* NiIr [Pm3̄m]: r2SCAN density of states within about 0.2 eV of the Fermi level 1.041 states/eV per atom, mean Fermi velocity 4.405 10⁵ m/s
* Cd6HfO8 [Fm-3m]: r2SCAN+rVV10 energy of formation -1.74 eV/atom
* Rh₂HfSc [Fm3̄m]: PBEsol (remark: without LO-TO splitting) top optical phonon 240 cm-1
* titanium(III) nitride (TiN) [P6̄m2], at the lattice parameters of MoN: PBEsol+DMFT largest lasting moment of a d shell in the paramagnet 0.240 μB, largest instantaneous moment of a d shell 1.435 μB, mass enhancement of the quasiparticles 1.305
* MgV2S2O4 [C2/m]: PBEsol energy of formation -1.88 eV/atom
* titanium (Ti) [P6/mmm]: SCAN volume 16.9 Å³/atom; vs observed: Ti (P63/mmc): volume 17.64 Å³/atom (diffraction)
* GaPt₆Sb [Fm3̄m]: HSE06 energy of formation -0.46 eV/atom
* anticotunnite dilithium oxide: PBEsol static permittivity 14.0; vs observed: Li2O (Fm-3m): static permittivity 8.1 (single crystal, 298 K)
* PtSeSO₈ [Cm], +1.6% isotropic strain within the (010) plane: rev-vdW-DF2 energy relative to the unstrained cell 1.190 meV/atom, mean in-plane stress, positive in tension 0.725 GPa
* GaIn₃Al₄ [P4/mmm]: PBEsol (remark: without LO-TO splitting) top optical phonon 219 cm-1
* zirconium(III) nitride (ZrN) [P6̄2m]: revTPSS (remark: doubtful: it includes the strain energy of another functional's geometry) energy of formation -1.52 eV/atom; vs observed: ZrN (cubic, Fm-3m): formation enthalpy -366 kJ/mol
* AlGaIn₂Sb₂As₂ [P1]: PBEsol energy of formation -0.18 eV/atom
* Al₂Co₃Si [P4/mmm]: SevenNet-0 (machine-learned potential) elastic constant C44 111.3 GPa, Poisson's ratio (Hill average) 0.334, longitudinal speed of sound in a polycrystal 6.785 km/s, transverse speed of sound in a polycrystal 3.390 km/s, elastic Debye temperature 505.1 K
* HgCd₃S₂Te₂ [R3m]: PET-OMAD-S (machine-learned potential) (remark: without LO-TO splitting) top optical phonon 271 cm-1
* Al₄Pt₃Co [R3]: PET-OMat-S (machine-learned potential) (remark: without LO-TO splitting) top optical phonon 360 cm-1
* Sn₂Pb₃SeTe₄ [R3̄m]: r2SCAN (remark: without LO-TO splitting) top optical phonon 136 cm-1